Formula & Space group & System & expt. & Method & Remark & Result \\
\hline
Hf$_{3}$ZrS$_{8}$ & #166 & +3.6% uniaxial strain parallel to [1$\bar{1}$00] & - & r2SCAN+D3(BJ) & - & average volume per atom 23 Å³/atom \\
Pd$_{2}$In$_{3}$ & #164 & +2.4% equibiaxial strain in (0001) & - & PBEsol & - & average volume per atom 20 Å³/atom \\
BaPt$_{4}$O$_{8}$ & #166 & - & - & AM05 & doubtful: it includes the strain energy of another functional's geometry & ΔE$_{f}$ -0.7 eV per atom \\
Re$_{4}$Fe$_{7}$RhSi$_{4}$ & #215 & - & - & r2SCAN & - & average volume per atom 12 Å³/atom \\
Mg3Zn3S5Se & P1 & -2.4% uniaxial strain along [100] & - & r2SCAN & - & electron effective mass 0.23 mₑ \\
KTlCl2 & R-3m & - & - & PBEsol & - & C$_{33}$ 28.20 GPa; C$_{44}$ 14.84 GPa; Hill-averaged Poisson ratio 0.315; isotropic aggregate V$_{P}$ 2.793 km s⁻¹; speed of sound (shear waves, polycrystal) 1.452 km s⁻¹; elastic Debye temperature θ$_{D}$ 153.8 K \\
Pb$_{3}$ZnSe$_{4}$ & #215 & - & - & PET-OMat-S (machine-learned potential) & - & average volume per atom 36 Å³/atom \\
MoCr4Mg & F-43m & - & - & r2SCAN & - & K$_{0}$ 213 GPa \\
HfPdSb & P-62m & +0.5% biaxial strain in the (0001) plane & - & HSE06 & - & theoretical band gap 0.0 eV \\
ZrNb$_{3}$Os & #160 & - & - & PET-OMat-S (machine-learned potential) & - & lowest zone-center optical phonon frequency (negative if imaginary) 138.5 1/cm \\
Pr$_{2}$O$_{2}$Se (praseodymium oxyselenide) & #164 & - & - & r2SCAN & - & ΔE$_{f}$ -3.4 eV per atom \\
Co$_{2}$Pt$_{2}$Cu$_{3}$ & #12 & - & - & r2SCAN & - & net magnetization 0.6 μ_B/atom \\
Y$_{3}$FeIn$_{5}$ & #189 & - & - & PBEsol & not the ground state & ΔE$_{f}$ -0.4 eV per atom \\
SiSTe & #10 & - & - & r2SCAN+rVV10 & - & K$_{0}$ 36 GPa \\
MgHg3Se4 & C2/m & - & - & WC & doubtful: the gap is so narrow that the bands may be inverted & hole effective mass (harmonic mean over directions) 0.383 mₑ \\
AlYAg2 & Fm-3m & - & - & LDA & - & K$_{0}$ 112 GPa \\
Nb$_{6}$Fe$_{7}$ & #166 & 2 GPa & - & r2SCAN & - & near-Fermi-level density of states (DOS, window half-width ≈ 0.4 eV) 0.921 states/eV per atom; spin polarisation near the Fermi level 5.01 %; maximum site-projected spin moment 2.347 μ_B \\
Hg2STe & I-42d & - & - & r2SCAN50 & - & average volume per atom 29 Å³/atom \\
YZnIn & #194 & - & - & AM05 & doubtful: it includes the strain energy of another functional's geometry & structural energy difference relative to the C2/m form -9.96 meV per atom \\
Cd$_{3}$Hg$_{2}$ZnTe$_{6}$ & #8 & +3% equibiaxial strain in (001) & - & r2SCAN & - & average volume per atom 35 Å³/atom \\
Ru$_{2}$SiGe & #4 & with the lattice vectors of Fe$_{2}$SiGe & unstrained RuSi0.5Ge0.5 (alloy, P213): band gap 0.2 eV (electrical transport) & HSEsol & - & theoretical direct band gap 0.751 eV \\
Hf$_{5}$ZrSn$_{2}$Ge & #38 & +2.4% uniaxial strain parallel to [010] & - & PBEsol & - & average volume per atom 21 Å³/atom \\
Pb$_{3}$SnSe$_{3}$Te & #38 & - & - & PBEsol & - & average volume per atom 29 Å³/atom \\
Pb$_{3}$Hg$_{2}$S$_{4}$Se & #119 & with the lattice vectors of Cd$_{3}$Hg$_{2}$S$_{4}$Se & - & HSE06 & - & mean distance to the closest neighbouring atom 2.549 angstrom; average of the 4 shortest interatomic distances from the Pb site 2.657 angstrom \\